Calculated properties

Task: estimate the PBE+D3(BJ) result for Nb2Re2S5Se3 [#156].
Answer: heat of formation -0.67 eV/atom

Task: estimate the AM05 result for Ba3Hf3Mg2Sb10 [#38] (remark: doubtful: it includes the strain energy of another functional's geometry).
Answer: heat of formation -0.41 eV/atom

Experiment gives GeO2 (P3121) a formation enthalpy of -550 kJ/mol (298 K, thermochemical tables).
Q: What does DFT (PBEsol) give for GeO2 [Fm-3m]?
A: The heat of formation is -1.10 eV/atom.

Task: estimate the MACE-MPA-0 (machine-learned potential) result for K2Na3Ag3Se4 [Cm].
Answer: heat of formation -0.76 eV/atom

Task: estimate the rSCAN result for Li2Se6SnW [#146] (remark: doubtful: it includes the strain energy of another functional's geometry).
Answer: heat of formation -0.60 eV/atom

Task: estimate the PBE+U result for IrO4V [#109].
Answer: heat of formation -1.86 eV/atom

Task: estimate the PW91 result for BaAl2 [Fd-3m].
Answer: heat of formation -0.31 eV/atom

Task: estimate the DFT (PBE) result for Ba2O6TiZr [#123] (remark: doubtful: it includes the strain energy of another functional's geometry).
Answer: heat of formation -3.16 eV/atom

Q: What does MACE-MPA-0 (machine-learned potential) give for PdSnSe [P213]?
A: The heat of formation is -0.48 eV/atom.

Q: What does rVV10 give for Ag5V4 [#139] (remark: doubtful: it includes the strain energy of another functional's geometry)?
A: The heat of formation is 0.26 eV/atom.

Task: estimate the r2SCAN meta-GGA result for WP2 [C2/m].
Answer: heat of formation -0.39 eV/atom

Task: estimate the DFT-LDA result for SnCdS2 [R-3m].
Answer: heat of formation -0.61 eV/atom

Q: What does PBE+U give for O7Rb2SrV2 [#139]?
A: The heat of formation is -2.46 eV/atom.

Task: estimate the r2SCAN+D3(BJ) result for BeGeN2 [P-6m2] (remark: doubtful: it includes the strain energy of another functional's geometry).
Answer: heat of formation 0.36 eV/atom

Q: What does RPBE give for GaMo3SnZr3 [#146] (remark: doubtful: it includes the strain energy of another functional's geometry)?
A: The heat of formation is -0.08 eV/atom.

Q: What does DFT (PBEsol) give for W2CrO9 [Cmmm]?
A: The heat of formation is -1.88 eV/atom.